Formula; Symmetry; Case; Functional; Result; measured
In2GeBr2I2; C2/m; -; hybrid DFT (HSE06); theoretical direct band gap 1.647 eV; -
wurtzite InN; -; -2.4% strain along the [11-20] axis, no transverse cell relaxation; hybrid DFT (HSE06); "theoretical direct band gap 0.747 eV; strain energy 6.515 meV/atom; σ (uniaxial, tension positive) -5.891 GPa"; unstrained InN (wurtzite, P63mc): band gap = 0.7 eV (298 K, approximate)
B2NP; P-4m2; -; GFN1-xTB (tight binding); theoretical direct band gap 3.322 eV; -
AlGaAg2S4; I-4; -; DFT (r2SCAN); theoretical direct band gap 2.027 eV; -
Sn3Ti2C5; P3m1; -; DFT (r2SCAN); theoretical direct band gap 1.849 eV; -
Pb3SeTe2; Immm; -; TPSS; theoretical direct band gap 0.623 eV; -
8H-SiC; -; +3% strain along the [1-100] axis, no transverse cell relaxation; hybrid DFT (HSE06); theoretical direct band gap 3.777 eV; unstrained SiC (3C, F-43m): smallest direct gap = 5.8 eV (X5v-X1c critical point transition, assigned with band calculation, reflectivity)
Zr3SSe5; P3m1; (0001) in-plane biaxial strain of +2%; mTASK; theoretical direct band gap 1.730 eV; -
pyrophyllite dehydroxylate (Al2Si4O11); -; +1.5% strain along the [010] axis, no transverse cell relaxation; vdW-DF-C09; theoretical direct band gap 4.394 eV; -
wolframite-type NbScO4; -; +2% [001] uniaxial strain; HISS; "theoretical direct band gap 6.026 eV; strain energy 3.418 meV/atom; σ (uniaxial, tension positive) 4.833 GPa"; unstrained NbScO4 (monoclinic wolframite-type, P2/c): band gap = 4.8 eV (powder, UV-vis diffuse reflectance)
TiAg3F7; R3m; -; HSE12s; theoretical direct band gap 3.916 eV; -
scheelite ZrGeO4; -; (001) in-plane biaxial strain of +4.5%; DD-r²SCANH; theoretical direct band gap 5.956 eV; -
YTeBr; P4/nmm; -; DFT (r2SCAN); theoretical direct band gap 1.092 eV; -
GaInCdSe2Te2; C2; -; mBJ; theoretical direct band gap 1.821 eV; -
LaFClI; R3m; -; HSE06+D3; theoretical direct band gap 4.232 eV; -
AlHgSI; P3m1; -; r²SCAN+D3(BJ); theoretical direct band gap 1.146 eV; -
Hf3S5Se; R3; -; rVV10; theoretical direct band gap 1.478 eV; Hf3S5Se (alloy, P-3m1): band gap = 1.73 eV (300 K, optical absorption edge)
CaC2-type BaO2; -; -; hybrid DFT (HSE06); theoretical direct band gap 3.797 eV; -
Zn3HgS3Te; R3m; -; HISS; theoretical direct band gap 0.171 eV; -
TlPF6; R-3m; +1.6% (0001) biaxial strain, out-of-plane dimension fixed; DFT-PBEsol; theoretical direct band gap 6.183 eV; -
Ga2HgS2Se2; C2; at 1 GPa; DD-RSH-CAM; theoretical direct band gap 2.555 eV; -
GeSi3; R3m; +1.6% biaxial strain in the (0001) plane, other dimensions held; WC; theoretical direct band gap 0.766 eV; -
LiSbTe2; R-3m; -; GW (G0W0 from r²SCAN); theoretical direct band gap 1.281 eV; -
4H-ZnS; -; -; hybrid DFT (HSE06); theoretical direct band gap 3.325 eV; band gap = 3.85 eV (4H)